When MgSnO2 (P4mm) is calculated with PBE+D3, the calculated smallest direct gap is 1.934 eV.

When monoclinic ordered In₀.₇₅Al₀.₂₅P₀.₅As₀.₅ (Cm, monoclinic) ((001) in-plane biaxial strain of +1%) is calculated with HSE06@PBE, the calculated smallest direct gap is 1.228 eV.

We ran GGA-PBEsol on Cu2Ga2S3Se (C2) (on the lattice of Cu2In2S3Se) (remark: doubtful: the gap is so narrow that the bands may be crossed or inverted) and found that its calculated smallest direct gap is 0.109 eV. In the lab, unstrained CuGaS1.5Se0.5 (alloy, I-42d) shows an optical gap of 2.14 eV (temperature not clearly stated, probably 77 K, absorption).

When corundum-type Ga₂O₃ is calculated with LDA, the calculated smallest direct gap is 3.046 eV. Experimentally, Ga2O3 (R-3c) has a smallest direct gap of 5.3 eV (α (corundum)).

We ran HSE on trigonal GeN₂Zn (P3m1, trigonal) ((0001) biaxial strain, ε∥ = +2.25%, ε⊥ = 0) and found that its calculated smallest direct gap is 0.273 eV. Experimentally, unstrained GeN2Zn (Pna21) has a band gap of 3.2 eV (powder, diffuse reflectance at room temperature).

When defect chalcopyrite Ga₂S₄Zn (uniaxial strain ε = -1% along [100]) is calculated with LDA, the calculated smallest direct gap is 2.187 eV.

We ran LDA on trigonal S₃SeSnZr (P3m1, trigonal) and found that its calculated smallest direct gap is 1.169 eV.

We ran LDA on monoclinic AlBGaN₃ (Cm, monoclinic) and found that its calculated smallest direct gap is 2.397 eV.

We ran r²SCAN on wurtzite AlSb (P63mc) and found that its calculated smallest direct gap is 1.436 eV. In the lab, AlSb (F-43m) shows a smallest direct gap of 2.22 eV.

We ran HSE03 on cubic Cl₆Cs₂Ti (Fm3̄m, cubic) and found that its calculated smallest direct gap is 3.382 eV.

We ran HSE06@PBE on monoclinic AgLiNa₆S₄ (C2/m, monoclinic) and found that its calculated smallest direct gap is 3.596 eV.

We ran HSEsol on trigonal ordered Hf₀.₂₅Zr₀.₇₅Se₂ (P3̄m1, trigonal) ((0001) in-plane biaxial strain of +1%) and found that its calculated smallest direct gap is 0.788 eV.

We ran r²SCAN on monoclinic Ge₄Si₇Sn (Cm, monoclinic) (uniaxial strain ε = +0.75% along [010]) and found that its calculated smallest direct gap is 0.613 eV.

When rutile O₂Sn is calculated with HSE06@PBE, the calculated smallest direct gap is 2.716 eV. Experiment gives O2Sn (P42/mnm) a band gap of 3.6 eV (tetragonal).

We ran GGA-PBE on rhombohedral O₃Sc₂ (R3̄c, rhombohedral) (uniaxial strain ε = -2% along [0001]) and found that its calculated smallest direct gap is 4.361 eV. Experiment gives unstrained O3Sc2 (Ia-3) a band gap of 6.0 eV (approximate).

We ran LDA on a 2D slab of ordered WS₁.₅Se₀.₅ (uniaxial strain of +3% parallel to the shortest primitive vector, no Poisson relaxation) and found that its calculated smallest direct gap is 1.716 eV.

We ran r²SCAN on tetragonal Ba₃HfO₉Sn₂ (P4/mmm, tetragonal) ((001) in-plane biaxial strain of -3%) and found that its calculated smallest direct gap is 2.890 eV.

We ran WC on wurtzite SeZn (P6₃mc, hexagonal) and found that its calculated smallest direct gap is 1.038 eV. When it is measured, the band gap is 2.83 eV (wurtzite).

We ran WC on Pb3Zr2TiO9 (Pm) and found that its calculated smallest direct gap is 2.660 eV.

When cubic perovskite O₃PbSn (Pm3̄m, cubic) (pressurized to 4 GPa) is calculated with revTPSS, the calculated smallest direct gap is 2.998 eV. Experiment gives O3PbSn (Fd-3m) at ambient pressure a band gap of 2.8 eV (powder, UV-vis diffuse reflectance).

When monoclinic GeSSe (Cc, monoclinic) (uniaxial strain ε = -3% along [001]) is calculated with HSE, the calculated smallest direct gap is 2.895 eV.

We ran LDA on CaPbTi2O5S (Amm2) (at 10 GPa) and found that its calculated smallest direct gap is 1.613 eV.

When CsTlP2S6 (Imm2) (-1.2% biaxial strain in the (100) plane) is calculated with PBE0@PBE, the calculated smallest direct gap is 3.503 eV.

We ran PBE0 on hexagonal AlBiO₆Sc₂ (P6̄m2, hexagonal) and found that its calculated smallest direct gap is 3.908 eV.

When rhodochrosite (MnCO3) (R-3c) (+1% biaxial strain in the (10-10) plane) is calculated with GGA-PBE, the calculated smallest direct gap is 2.647 eV.

When ZrSiO4 (I41/amd) is calculated with GGA-PBE, the calculated smallest direct gap is 4.932 eV.

When monoclinic ordered In₀.₂₅Ga₀.₅Al₀.₂₅As (Cm, monoclinic) is calculated with LDA (remark: doubtful: the gap is so narrow that the bands may be crossed or inverted), the calculated smallest direct gap is 0.052 eV.

When trigonal AgAsClIn (P3m1, trigonal) ((0001) in-plane biaxial strain of -2%) is calculated with r²SCAN+rVV10, the calculated smallest direct gap is 0.638 eV.

We ran HSE03 on Rb2NaAgTi2O6 (C2) (+6.75% shear strain between [001] and [010]) and found that its calculated smallest direct gap is 3.785 eV.

When monoclinic NbO₅Ta (Pm, monoclinic) is calculated with HSE06@PBE, the calculated smallest direct gap is 4.341 eV.

When orthorhombic tridymite (SiO2) (C2221) (-4.5% uniaxial strain along [010], other dimensions held) is calculated with GGA-PBE, the calculated smallest direct gap is 5.638 eV. As measured, unstrained SiO2 (P42/mnm) has an optical gap of 8.75 eV (single crystal, 290 K, optical absorption threshold).

When cubic Ca₂HfO₆Sn (Fm3̄m, cubic) is calculated with HSE06@PBE, the calculated smallest direct gap is 5.443 eV.